Computed values

B1 TaC, +3% [111] uniaxial strain by DFT-HSE06 => atomic volume 11.2 Å³/atom [experiment: unstrained TaC (Fm-3m): volume 11.04 Å³/atom (diffraction)]
orthorhombic Rb2Li2CaZnSe4 [C222] by r2SCAN+D3(BJ)-ATM => atomic volume 27.0 Å³/atom
tetragonal YZrZn2 intermetallic [P4/mmm] by DFT-HSE06 => atomic volume 20.6 Å³/atom
orthorhombic Mg3La3Sc3CdIn2 [Imm2] by SG4 => atomic volume 25.8 Å³/atom
tetragonal Pb4S2SeTe [P4mm] by DFT-r2SCAN => atomic volume 30.0 Å³/atom
trigonal tantalum zirconium carbide (TaZrC) [P31m] by SevenNet-0 (machine-learned potential) => atomic volume 15.3 Å³/atom
BeZnTeSe [Pmc21] by DFT-PBEsol => atomic volume 22.1 Å³/atom
monoclinic SnGe3SeS2Te [Pm] by r2SCAN+rVV10 => atomic volume 24.8 Å³/atom
MgY2Zn [P4/mmm] by DFT-PBEsol => atomic volume 24.2 Å³/atom
tetragonal lanthanum copper telluride (LaCuTe2) [P-42_1m] by DFT-r2SCAN => atomic volume 32.5 Å³/atom
monoclinic ordered Mg0.6Zn0.4Se [C2/m] by DFT-r2SCAN => atomic volume 19.8 Å³/atom
orthorhombic Cd2Mg2S3Se [Amm2] by PET-MAD-S 1.6 (machine-learned potential) => atomic volume 24.8 Å³/atom
cubic yttrium scandium oxide (Y3ScO) [Pm-3m] by optB86b-vdW => atomic volume 22.5 Å³/atom
cubic CuBC4N4 [P-43m] by DFT-HSE06 => atomic volume 16.1 Å³/atom
tetragonal NbCu intermetallic [P4/mmm] by PET-OMat-S (machine-learned potential) => atomic volume 15.2 Å³/atom
hexagonal Ti4N2PSe [P-6m2] by vdW-DF3-opt2 => atomic volume 12.5 Å³/atom
CsSiH3 [P21/m] by DFT-PBEsol => atomic volume 19.7 Å³/atom
cubic calcium gallium oxide (Ca3GaO) [Pm-3m], -1.6% biaxial strain parallel to (001) by MACE-MPA-0 (machine-learned potential) => atomic volume 21.9 Å³/atom
InGa2BN4 [R3m] by DFT (LDA) => atomic volume 10.8 Å³/atom
trigonal ordered MgS0.5Te0.5 [P3m1], -1% [0001] uniaxial strain by vdW-DF3-opt2 => atomic volume 27.7 Å³/atom
BaSrSnO4 [Cmcm] by DFT-PBEsol => atomic volume 15.5 Å³/atom
tetragonal cadmium tin telluride (Cd4SnTe5) [I4/mmm] by TM => atomic volume 27.8 Å³/atom
Mn2CuSi [P4/mmm] by DFT-PBEsol => atomic volume 11.6 Å³/atom
tetragonal AlYPd2 intermetallic [P4/mmm] by PET-OMat-S (machine-learned potential) => atomic volume 17.9 Å³/atom
CaCu2Al3 [P6/mmm] by r2SCAN+SOC => atomic volume 16.9 Å³/atom
trigonal Si3Ge2Sn [P3m1], -1.6% [0001] uniaxial strain by DFT-r2SCAN => atomic volume 22.9 Å³/atom
rhombohedral Ba2NiHg intermetallic [R3m] by r2SCAN+rVV10 => atomic volume 37.9 Å³/atom
Hf3Te2 [I4/mmm], +1.5% uniaxial strain along [100] by rVV10 => atomic volume 25.8 Å³/atom
alpha-ZrSi [Pnma] by DFT-r2SCAN => atomic volume 17.7 Å³/atom [experiment: volume 17.41 Å³/atom (diffraction)]
rhombohedral AgSCO3F3 [R-3] by HSE06+D3(BJ) => atomic volume 14.8 Å³/atom [experiment: volume 14.78 Å³/atom (100 K, diffraction)]
In5N2PAs2 [Cm] by DFT-HSE06 => atomic volume 21.8 Å³/atom
trigonal tantalum zirconium carbide (Ta4Zr2C3) [P3m1] by DFT-r2SCAN => atomic volume 14.8 Å³/atom